Calculated properties

Q: What does DFT (PBEsol) give for Cd substituting for Ti in Ti3Pt (Pm-3n) (1 in 24)?
A: The substitutional energy is 1.02 eV.

Q: What does vdW-DF-cx give for substitutional vanadium on the Ta site in TaO₂ (No. 88) (on 1 of 8 sublattice sites) (remark: doubtful: it includes the strain energy of another functional's geometry)?
A: The substitutional energy is 0.23 eV.

Q: What does hybrid DFT (HSE06) give for a neutral vacancy on the Se sublattice (VSe) (site 7 of 8) in AlGa₃Cu₄Se₈ (No. 1) (32 atoms/cell)?
A: The calculated maximum gap around the Fermi energy is 1.748 eV and the calculated energy separation between the highest filled and lowest empty states is 1.748 eV.

Task: estimate the MACE-MPA-0 (machine-learned potential) result for Hg₃CdSSe₃ (No. 38).
Answer: B_0 41 GPa

Task: estimate the DFT (PBEsol) result for PdRhScMg (110) (No. 216) (slab thickness = 11.2 Å).
Answer: γ_surf 1.52 J/m²

Q: What does r²SCAN+D3(BJ)-ATM give for a 2D sheet of SnIrSe₄ (No. 12) (1L)?
A: The work function φ is 5.97 eV.

Task: estimate the MN12-SX result for rhombohedral perovskite GaLaO₃.
Answer: calculated maximum gap around the Fermi energy 5.901 eV and calculated energy separation between the highest filled and lowest empty states 5.901 eV
As measured, GaLaO3 (Pnma) has a band gap of 4.4 eV.

Task: estimate the DFT (PBEsol) result for Ga2AlP3 (C2).
Answer: mean atomic volume 20.2 Å3/atom

Task: estimate the DFT (LDA) result for Al₂CoTa (110) (No. 123) (slab thickness = 10.0 Å).
Answer: work function φ 4.44 eV

Task: estimate the hybrid DFT (HSE06) result for Nb₂TaSi₂ (100) (No. 127) (slab thickness = 10.0 Å) (remark: doubtful: it includes the strain energy of another functional's geometry).
Answer: γ_surf 2.71 J/m²

Task: estimate the PBEsol+DMFT result for Mn substituting for Ir in Ti3IrO (Cmcm) (1 in 6).
Answer: largest persistent d-electron local moment in the paramagnet 0.295 μB and maximum equal-time d-shell moment 2.038 μB

Task: estimate the DFT (PBEsol) result for Ti4SnTe8 (F-43m).
Answer: B_0 47 GPa

Q: What does hybrid DFT (HSE06) give for CuAu₂ (10-10) (No. 189) (slab thickness = 13.0 Å)?
A: The work function φ is 4.76 eV.

Task: estimate the DFT (PBEsol) result for a neutral vacancy on the Bi sublattice (VBi) in BiTl₂LaSe₄ (No. 10) (supercell size: 32 atoms, reference: pure elements).
Answer: formation energy E_f 2.94 eV

Task: estimate the DFT (PBEsol) result for CdZnCu₄Si₂S₄Se₄ (No. 1) (remark: doubtful: it relaxed to a cell whose proportions differ from the given one's by over 8%).
Answer: mean atomic volume 19.6 Å3/atom

Q: What does DFT (LDA) give for substitutional Au on the Ag site (AuAg) in AgKF₆ (No. 166) (on 1 of 4 sublattice sites) (remark: doubtful: it includes the strain energy of another functional's geometry)?
A: The substitutional energy is -1.12 eV.

Q: What does DFT (LDA) give for a 2D sheet of Mn₂PbI₆ (No. 12) (2 monolayers)?
A: The net magnetic moment μ is 1.11 μB per atom.

Q: What does r²SCAN+D4 give for a neutral vacancy on the Ag sublattice (VAg) in AgNa₂SbBr₆ (No. 146) (supercell size: 40 atoms, reference: pure elements) (remark: doubtful: it includes the strain energy of another functional's geometry)?
A: The formation energy E_f is 0.91 eV.

Q: What does DFT (r2SCAN) give for Co₂Fe₃Mn (100) (No. 65) (slab thickness = 7.9 Å)?
A: The γ_surf is 2.45 J/m².

Q: What does vdW-DF-cx give for substitutional W on the Ta site (WTa) in Ta₂Zr₃C₅ (No. 12) (on 1 of 6 sublattice sites)?
A: The density of states within about 0.4 eV of the Fermi energy is 0.283 states/eV per atom.

Q: What does DFT (LDA) give for substitutional S on the Se site (SSe) in MnCu₂AgSe₄ (No. 121) (with 6.25% sulfur)?
A: The density of states within about 0.4 eV of the Fermi energy is 0.526 states/eV per atom, the spin polarization near the Fermi level is 47.36 %, the net spin magnetisation per cell is 8.197 μB and the largest on-site spin moment is 3.046 μB.

Q: What does PET-MAD-S 1.6+D3(BJ) (machine-learned potential) give for Ba₄TeSeH₄ (No. 65)?
A: The mean atomic volume is 25.1 Å3/atom.

Q: What does DFT (r2SCAN) give for Fe2Cu4AlIn7 (C2)?
A: The calculated VBM–CBM gap is 0.00 eV.

Q: What does hybrid DFT (HSE06) give for substitutional Cl on the Se site (ClSe) (site 4 of 6) in BiSb₃Se₆ (No. 11) (on 1 of 24 sublattice sites) (remark: doubtful: it includes the strain energy of another functional's geometry)?
A: The substitutional energy is 0.06 eV.

Q: What does r²SCAN+D3(BJ)-ATM give for substitutional Cl on the B site (ClB) (site 1 of 5) in MgB₇ (No. 12) (on 1 of 56 sublattice sites)?
A: The substitutional energy is 7.37 eV.

Q: What does DFT (r2SCAN) give for ZnNiAs (001) (No. 129) (slab thickness = 22.1 Å)?
A: The average nearest-neighbor distance ⟨d_NN⟩ is 2.462 Å, the z_max − z_min of the slab's atomic positions is 19.78 Å and the minimum nearest-neighbour distance is 2.437 Å.

Q: What does DFT (r2SCAN) give for a neutral As-on-Pd antisite in ZrPdAs (P31m) (27-atom cell)?
A: The density of states within about 0.4 eV of the Fermi energy is 0.472 states/eV per atom.

Q: What does mBEEF give for neutral antisite Ga on the Al sublattice (GaAl) (site 5 of 6) in Al₆GaN₃P₄ (No. 160) (supercell size: 42 atoms, reference: pure elements) (remark: doubtful: it includes the strain energy of another functional's geometry)?
A: The formation energy E_f is 0.62 eV.

Task: estimate the SCAN result for a neutral vacancy on the Mn sublattice (VMn) (4-fold site) in SnMn₄O₈ (No. 12) (26 atoms/cell) (remark: not the ground state).
Answer: net spin magnetisation per cell 25 μB and largest on-site spin moment 4.002 μB

Q: What does hybrid DFT (HSE06) give for substitutional Re on the Ta site (ReTa) in anti-CdI2-type Ta₂C (on 1 of 18 sublattice sites)?
A: The substitutional energy is 1.47 eV.

Task: estimate the hybrid DFT (HSE06) result for RhYBC (No. 129).
Answer: density of states within about 0.4 eV of the Fermi energy 0.316 states/eV per atom

Task: estimate the r²SCAN+D3(BJ)-ATM result for a neutral Si vacancy (10-fold site) in HfTiV8Si6 (C2) (32-atom cell).
Answer: density of states within about 0.4 eV of the Fermi energy 0.778 states/eV per atom